DFT results

[HSE06] ordered Sc₀.₅In₀.₅N (space group Pmma): calculated least direct gap = 2.09 eV
[r2SCAN] ordered Mg₀.₂₅Zn₀.₇₅Se (space group I4̄2m): shear modulus = 26 GPa, Young's modulus = 68 GPa
[r2SCAN] Ti₂AgBe₂(201) surface (space group P4/mbm): work function = 4.4 eV
[r2SCAN+rVV10] orthorhombic PrVO₃: formation energy = -3.3 eV per atom
[r2SCAN] Sc2W3O12 (space group Pbcn): formation energy = -2.8 eV per atom [experiment: formation enthalpy = -4657 kJ/mol]
[HSE06] Sr₅B₄TeO₁₄ (space group P4/mnc): calculated band gap = 4.8 eV
[r2SCAN] CaCu9Si2 (space group I41/amd), (310) surface: surface energy = 1.4 J/m²
[r2SCAN] Ta₂Al₃(100) surface (space group C2/m): surface energy = 2.0 J/m²
[an optimally tuned hybrid (PBE-based)] TlTaS3 (space group Pnma): tuned share of exact exchange at short range = 20.9 %, spread of the Wannier function that it's tuned on = 2.84 Å²
[HSE06] monoclinic CaSi₂O₅: calculated least direct gap = 7.27 eV
[r2SCAN] CoNi6Cu (space group R-3m): formation energy = 0.0 eV per atom
[r2SCAN] IrAs₃ (space group Im3̄): bulk modulus = 143 GPa [experiment: bulk modulus = 150 GPa (skutterudite)]
[r2SCAN] Sm₂CuS (space group Cmcm): formation energy = -1.3 eV per atom
[r2SCAN] Sc2Ge3 (space group Immm): volume = 19 Å³ per atom
[r2SCAN] Zr₃BiTe (space group P4/nmm): net magnetic moment = 0.0 μB per atom
[a Pourbaix diagram (r2SCAN, with tabulated energies of ions and oxides)] Zr₃SiO (space group Cmcm), pH: 7: driving force to decompose in water at pH 7 and 1.23 V = 6.71 eV per atom, share of its atoms other than O and H that dissolve or leave as gas at pH 7 and 1.23 V = 0.00 %, volume of the solids with oxygen that it turns into at pH 7 and 1.23 V, over its own = 1.7